First-principles data

- As7 B3 Ga4 (No. 160), +2% biaxial strain in the (0001) plane: GGA-PBEsol energy difference ΔE with respect to the unstrained lattice 8.493 meV per atom, average in-plane stress (tensile positive) 3.535 GPa
- C₁₂H₁₄MnN₄O₁₄ (No. 2), at 1 GPa: rVV10 magnetic moment per atom 0.1 μB per atom
- C₆H₃Cl₃ (No. 15), -1.6% biaxial strain in the (001) plane: r2SCAN+rVV10 conduction-band effective mass 3.20 m_0
- Ti3Pt4Bi4 (I-42m), +2% biaxial strain in the (100) plane: GW (G₀W₀@HSE06) calculated minimum vertical band gap 1.275 eV
- Mg1 O12 Sr3 Zr4 (No. 111): rMGGAC calculated minimum vertical band gap 4.495 eV
- Cl4 Cs2 O2 U1 (No. 12): r²SCAN (remark: without LO-TO splitting) top zone-centre optical mode 910 cm^-1; vs measured: highest zone-centre phonon = 922 cm⁻¹ (infrared spectroscopy)
- C9H11ClN2O (P-1), at 2 GPa: HSE06+D3 calculated band-gap energy 3.6 eV
- Cd2Zn3Se5 (I-4m2): r2SCAN0 calculated band-gap energy 2.8 eV
- Cu1 Li7 (No. 65): HISS V/N 19 Å³ per atom
- Co4 Fe3 Si1 (No. 141): PBEsol+DMFT long-time d-shell moment in the paramagnet (maximum over sites) 2.479 μ_B, largest instantaneous d-electron local moment 2.709 μ_B
- Co3 Fe1 Mn1 Ni3 (No. 99), +3.6% biaxial strain in the (001) plane, other dimensions held: MEAM (force field) energy difference ΔE with respect to the unstrained lattice 34.14 meV per atom, average in-plane stress (tensile positive) 12.39 GPa
- Ag2AlInS2Te2 (C2): PET-MAD-S 1.6 (machine-learned potential) E_f -0.6 eV/atom
- C₃₄H₄₄ (No. 2), at 4.5 GPa: rVV10 V/N 7 Å³ per atom; vs measured: C34H44 (P-1) at ambient pressure: volume = 8.63 Å³/atom (223 K, diffraction)
- Ir1 Ti1 (No. 123), -1.6% uniaxial strain along [001]: GGA-PBEsol V/N 15 Å³ per atom; vs measured: unstrained Ir1 Ti1 (P4/mmm): volume = 15.21 Å³/atom (diffraction)
- Ba5 Hf4 S13 (No. 139): MACE-MPA-0 (machine-learned potential) V/N 26 Å³ per atom
- Nb2 Ru5 Ta2 (No. 71): PET-OMat-S (machine-learned potential) lowest optical phonon frequency at Γ (imaginary shown as negative) 90.18 cm^-1
- Ca8Te3SeH8 (C2/m): HSE calculated band-gap energy 2.1 eV
- MgZrTe2 (P63/mmc), at 1 GPa: TM (remark: doubtful: the gap is so narrow that the bands may be inverted) conduction-band effective mass 0.60 m_0
- CoNiP (P4/nmm), +3% biaxial strain in the (100) plane: r²SCAN (remark: doubtful) energy difference ΔE with respect to the unstrained lattice 20.15 meV per atom
- Bi4 Cd5 Sr1 (No. 164): LDA electronic density of states near the Fermi level (within about 0.2 eV) 0.282 states/eV per atom
- MgScHf (I4mm): MACE-MPA-0 (machine-learned potential) E_f 0.0 eV/atom
- HfZrTaTe6 (R3): optB88-vdW E_f -0.7 eV/atom
- Cl2 Co1 (No. 225): MS2 (remark: not the ground state) magnetic moment per atom 1.0 μB per atom
- Al2 Ir1 Mn2 Pt1 Rh2 (No. 115): r²SCAN theoretical density 11.36 g/cm^3, mean nearest-neighbor separation 2.608 angstrom, lattice parameter a 4.277 angstrom, cell length c 6.049 angstrom, average Rh-site bond length (8 nearest neighbors) 2.619 angstrom